When Ta3Nb5Au2 in Amm2 is calculated with r²SCAN+SOC, the calculated band-gap energy is 0.00 eV.
We ran HSE06 hybrid DFT on tetragonal Zr2NiIn in P4/mmm, #123 and found that its calculated band-gap energy is 0.00 eV.
We ran DFT (PBEsol) on delta′-NbN in P63/mmc (+0.8% uniaxial strain along [0001]) and found that its calculated band-gap energy is 0.00 eV. In the lab, unstrained NbN (Fm-3m) shows a band gap of 0 eV (a metal, no gap).
When monoclinic Ge2C3 in C2/m, #12 is calculated with HSE06 hybrid DFT (remark: doubtful: two programs disagree under PBEsol), the calculated band-gap energy is 1.20 eV.
When tetragonal GaP (gallium monophosphide) in P4_2/mnm, #136 is calculated with TASK, the calculated band-gap energy is 1.97 eV. Experiment gives GaP (sphalerite, F-43m) a band gap of 2.24 eV (298 K).
We ran evGW@r²SCAN on tetragonal BeZnTe2 in I-42d, #122 and found that its calculated band-gap energy is 2.98 eV.
We ran GW (G0W0@PBE) on tetragonal Ba2GaO3Br in P4/nmm, #129 (cell parameters taken from Ba2InO3Br) and found that its calculated band-gap energy is 2.58 eV.
When monoclinic ZnPbAsSb in Cc, #9 is calculated with HSEsol+SOC, the calculated band-gap energy is 0.00 eV.